Calculated properties

1. IrO2 (P42/mnm): r2SCAN meta-GGA volume per atom 10.6 Å3/atom; vs experimental value: volume = 10.68 Å³/atom (diffraction)
2. B1 YS: r2SCAN meta-GGA ρ 4.76 g/cm3, E_coh per atom 5.79 eV atom⁻¹, Fermi-level density of states 0.449 per eV per atom; vs experimental value: density = 4.95 g/cm³ (cubic, theoretical density)
3. FeZn (P4/mmm): r2SCAN meta-GGA ρ 8.04 g/cm3, E_compound − E_competing phases 10 meV per atom, E_coh per atom 3.08 eV atom⁻¹, Fermi-level density of states 0.40 per eV per atom
4. ordered BeGe0.5Si0.5N2 (Pc, #7): r2SCAN meta-GGA volume per atom 8.8 Å3/atom
5. SbB3O6 (C2, #5), (11-1) slab: r²SCAN+rVV10 γ_surf 0.87 J m-2
6. CdAs2O6 (P-31m, #162), (0001) slab: r2SCAN meta-GGA γ_surf 1.03 J m-2
7. CuV2O6 (P-1, #2): HSE06 hybrid DFT modulus of elasticity (HSE06) 75 GPa, G-modulus 31.3 GPa, bulk modulus (K) 42 GPa, modulus of rigidity for the most compliant shear plane and direction 12.0 GPa
8. boron carbide (B13C2): r2SCAN meta-GGA volume per atom 7.4 Å3/atom
9. Li2LaZn2Si2 (R-3m, #166): r2SCAN meta-GGA magnetization M 0.00 μB per atom
10. Ba2PCl (R-3m, #166): r2SCAN meta-GGA bulk modulus B0 30 GPa
11. tetragonal GeS2 (I-42d): AFQMC on cohesion (with the RPA's size correction) AFQMC cohesive energy 3.784 eV atom⁻¹, correlation fraction of the cohesive energy (E_coh^corr/E_coh) 48 %; vs experimental value: GeS2 (phase not stated): cohesive energy = 3.63 eV per atom (heats of formation)
12. FeB-type HfSi: DFT (PBEsol) G-modulus 102 GPa, tensile modulus 253 GPa
13. Y2ZnSi3 (Imm2, #44), (101) slab: r2SCAN meta-GGA γ_surf 1.18 J m-2
14. InSnAs (Imm2, #44): r²SCAN+rVV10 ρ 5.61 g/cm3, E_compound − E_competing phases 63 meV per atom, E_coh per atom 3.24 eV atom⁻¹, Fermi-level density of states 0.00 per eV per atom
15. Cu2CdGeTe2S2 (C2, #5): HSE06 hybrid DFT calculated minimum direct band gap 1.13 eV, ρ 5.42 g/cm3, E_compound − E_competing phases 30 meV per atom
16. Ba6ZrO8 (Fm-3m, #225): r2SCAN meta-GGA G-modulus 41 GPa, tensile modulus 106 GPa
17. Th2NbB6C3 (P6/mmm, #191), (10-11) slab: DFT (PBEsol) WF 3.20 eV
18. MnScO3 (P63cm, #185): r2SCAN meta-GGA volume per atom 10.9 Å3/atom
19. rocksalt TaC: r²SCAN, quasi-harmonic to first order direction-averaged linear expansion coefficient αL(300 K) computed with the r2SCAN functional 6.0 ×10⁻⁶ K⁻¹, mean αL (r²SCAN, 300–1000 K) 7.1 ×10⁻⁶ K⁻¹, average Grüneisen parameter at 300 K (r2SCAN) 2.14, (∂P/∂T)_V at 300 K (r2SCAN) 5.99 MPa/K; vs experimental value: linear thermal expansion coefficient = 6.04 10⁻⁶/K (B1)
20. MnCuAl2 (P4/mmm), (110) surface: r2SCAN meta-GGA γ_surf 1.51 J m-2
21. La2Te2S (Cmc21, #36): HSE06 hybrid DFT magnetization M 0.00 μB per atom
22. La12Ni6Zn (Im-3), (110) surface, no spin: r2SCAN meta-GGA γ_surf 0.80 J m-2
23. B1 HfC, (100) slab: r2SCAN meta-GGA γ_surf 1.86 J m-2; vs experimental value: HfC (phase not stated): mean surface energy = 2.13 J/m² (1723 K, multiphase equilibrium)
24. In2V2O7 (C2/m, #12): r²SCAN+U enthalpy of formation -2.20 eV atom⁻¹